First-principles data

- RbTlS2 (P-6m2): HSE calculated E_g 2.19 eV
- orthorhombic Ga4PAs3 (Amm2): HSE calculated E_g 1.66 eV; vs observed: Ga4PAs3 (alloy, F-43m): band gap = 1.72 eV (film, photoluminescence)
- monoclinic BaCuBiTe3 (P2_1/m): GGA-PBEsol calculated E_g 0.49 eV
- trigonal BeCd2Te3 (P3m1), +2.4% biaxial strain in the (0001) plane: DD-r²SCANH+SOC calculated E_g 1.97 eV
- trigonal ZrTi2Ni3Si3 (P3m1): r²SCAN calculated E_g 0.87 eV
- tetragonal Be2SnSiAs4 (I-4), +1.6% biaxial strain in the (110) plane, other dimensions held: GW (G₀W₀@r²SCAN) calculated E_g 1.32 eV
- gamma-indium monoselenide, at 6 GPa: LDA calculated E_g 0.44 eV; vs observed: InSe (layered bulk crystal, polytype not specified, R3m) at ambient pressure: band gap = 1.35 eV (optical transmission)
- rhombohedral Ir4Sb4Se3S (R3), on the lattice of Ir4Bi4Se3S: M06 calculated E_g 2.83 eV
- In4AlP4As (Imm2): r²SCANh calculated E_g 1.72 eV
- monoclinic Ag2GaBSe2S2 (C2): mBEEF calculated E_g 1.75 eV
- tetragonal zinc(II) selenide (P4_2/mnm): GW (G₀W₀@HSE06) calculated E_g 3.09 eV; vs observed: ZnSe (phase not stated): band gap = 2.7 eV (300 K, direct; zincblende and wurtzite not distinguished)
- orthorhombic Cu3Al (Pmm2): r²SCAN calculated E_g 0.00 eV
- tetragonal tantalum diantimonide (I4/mmm): r²SCAN calculated E_g 0.00 eV; vs observed: TaSb2 (C2/m): band gap = 0 eV (a metal, no gap)
- Mo3Al2GaSb3 (Fmm2): HSE calculated E_g 0.00 eV
- tetragonal LaAuGa6 (P4/mmm): HSE calculated E_g 0.00 eV
- rhombohedral Ba3Sc4O9 (R-3m): r²SCAN calculated E_g 3.97 eV